Computed values

* Fe2WCSn (P4/mmm), -1% biaxial strain in the (001) plane: PET-OMat-S (machine-learned potential) atomic volume 12.9 Å3/atom
* β-plutonium(III) oxide, +1.2% uniaxial deformation along [112̄0]: PBEsol average strain perpendicular to the loading direction -0.483 %
* Fe5Pt4Ni4 (I4/m), at 2 GPa: PBEsol lattice parameter a 9.406 angstrom, unit-cell parameter c 3.606 angstrom, mass density 13.47 g/cm3, ⟨dNN⟩ 2.520 angstrom, minimum distance from Pt to its nearest neighbors 2.526 angstrom, longest Pt bond length in the first coordination shell 2.723 angstrom
* Ni₂CoSi₂ (I4/mmm, No. 139): rSCAN N(E) within ~0.2 eV of EF 0.439 states/eV per atom, near-EF spin polarization -10.46 %, maximum spin magnetic moment on a single atom 1.939 μ_B
* YSiO (R-3m): MS1 lowest photon energy hν with α ≥ 10 μm⁻¹ 2.192 eV, R at 589 nm 33.11 %, index of refraction n for 589 nm light 3.681, extinction coefficient k at 589 nm 0.319, index of refraction n for 193 nm light 1.734, extinction coefficient k at 193 nm 1.644
* Cr₆Ta₇ (R3̄m, No. 166): MACE-MPA-0 (machine-learned potential) (remark: without LO-TO splitting) ω_max(Γ) 250 cm-1
* Hf3Mn3Ru4Ir2 (P4/mmm): HSEsol N(E) within ~0.4 eV of EF 0.389 states/eV per atom, near-EF spin polarization 53.21 %, maximum spin magnetic moment on a single atom 4.180 μ_B
* neptunium diarsenide (NpAs₂) (P4/nmm, No. 129): PBEsol N(E) within ~0.2 eV of EF 2.205 states/eV per atom, near-EF spin polarization 84.96 %, maximum spin magnetic moment on a single atom 2.850 μ_B; vs experiment: ordered moment = 1.45 μB (ZrSiS type, for Np)
* Ti2NbVO8F2 (Cm): HSE12s theoretical minimum direct band gap 4.121 eV
* HfZrPt2AlBi (I-4): PBEsol directionally averaged hole effective mass (harmonic mean) 0.622 m₀
* C₁₄H₈N₂ (P2₁, No. 4), pressurized to 3 GPa: TASK (remark: doubtful: this method may have relaxed the cell to another structure than the given one) directionally averaged hole effective mass (harmonic mean) 1.790 m₀
* Cr2TeO6 (P42/mnm), spins ferromagnetic: PBEsol atomic volume 10.4 Å3/atom; vs experiment: Cr2TeO6 (P42/mnm): volume = 10.35 Å³/atom (diffraction)